Simulation summary

anatase-type zirconia was studied in PBE0@PBE, where its computed widest gap in the density of states around E$_F$ equals 6.619 eV and its computed highest occupied to lowest unoccupied eigenvalue gap equals 6.619 eV. In the lab, ZrO2 (phase not stated) shows a band gap of 5.8 eV (indirect).
trigonal AlGaN$_2$ (space group P3m1, #156) was studied in HSE06@PBE, where its computed widest gap in the density of states around E$_F$ equals 3.975 eV and its computed highest occupied to lowest unoccupied eigenvalue gap equals 3.975 eV.
Within PBEsol, trigonal C$_6$Si$_5$Sn (space group P3m1, #156) is found to have a computed widest gap in the density of states around E$_F$ of 0.800 eV and a computed highest occupied to lowest unoccupied eigenvalue gap of 0.800 eV.
Within r2SCAN, the Bi$_{Sb}$ defect in cubic CoHf$_4$Ir$_3$Sb$_4$ (space group P$\bar{4}$3m, #215) (on 1 of 8 sublattice sites) is found to have a computed widest gap in the density of states around E$_F$ of 1.300 eV and a computed highest occupied to lowest unoccupied eigenvalue gap of 1.300 eV.
The neutral V$_{N}$ defect in monoclinic C$_2$CoN$_2$S$_2$ (space group C2/m, #12) (28 atoms/cell) was studied in HSE06 (remark: doubtful), where its computed widest gap in the density of states around E$_F$ equals 1.321 eV, its computed highest occupied to lowest unoccupied eigenvalue gap equals 1.321 eV, its net spin magnetisation per cell equals 5 μB and its largest atomic spin magnetic moment equals 1.782 μB. When undoped C2CoN2S2 (C2/m) is measured, the band gap is 3.2 eV (powder, diffuse reflectance).
Within HSE06@PBE, a freestanding sheet of GeSb$_2$Se$_4$ (remark: doubtful: the step to a band edge, which was taken from another method's bands, may not hold here) is found to have a computed widest gap in the density of states around E$_F$ of 0.437 eV and a computed highest occupied to lowest unoccupied eigenvalue gap of 0.437 eV.
The neutral V$_{O}$ defect (next to 1 Cd and 3 Rh) in cubic CdO$_8$Rh$_4$Zn (space group F$\bar{4}$3m, #216) (28 atoms/cell) was studied in HSE06@PBE, where its computed widest gap in the density of states around E$_F$ equals 2.008 eV and its computed highest occupied to lowest unoccupied eigenvalue gap equals 2.008 eV.
The neutral V$_{As}$ defect (next to 1 Ga and 3 In) in monoclinic As$_5$GaIn$_4$ (space group Cm, #8) (30 atoms/cell) was studied in WC, where its computed widest gap in the density of states around E$_F$ equals 0.277 eV and its computed highest occupied to lowest unoccupied eigenvalue gap equals 0.000 eV. As measured, In0.8Ga0.2As (alloy, zinc blende, F-43m) has a band gap of 0.52 eV (film, 300 K, photoluminescence).
The neutral Cl$_{i}$ defect in monoclinic AgCCd$_2$Cl (space group Pm, #6) (30 atoms/cell) was studied in LDA (remark: doubtful: the moment doesn't fit the electron count, so bands are partly filled on this k-mesh), where its computed widest gap in the density of states around E$_F$ equals 0.963 eV and its computed highest occupied to lowest unoccupied eigenvalue gap equals 0.000 eV.
Within HSE06, Al8Se7S (space group Pm) is found to have a computed widest gap in the density of states around E$_F$ of 1.888 eV and a computed highest occupied to lowest unoccupied eigenvalue gap of 1.888 eV.
The Zn$_{In}$ defect in a sheet of GaInSe$_2$ (on 1 of 9 sublattice sites) was studied in LDA (remark: doubtful: a missing or small moment may come from starting with too little spin, or none), where its computed widest gap in the density of states around E$_F$ equals 0.980 eV.
The neutral V$_{O}$ defect in stishovite (silica) (24 atoms/cell) was studied in PBE+D3, where its computed widest gap in the density of states around E$_F$ equals 3.577 eV and its computed highest occupied to lowest unoccupied eigenvalue gap equals 3.577 eV. Measurements on undoped SiO2 (P42/mnm) find an optical gap of 8.75 eV (single crystal, 290 K, optical absorption threshold).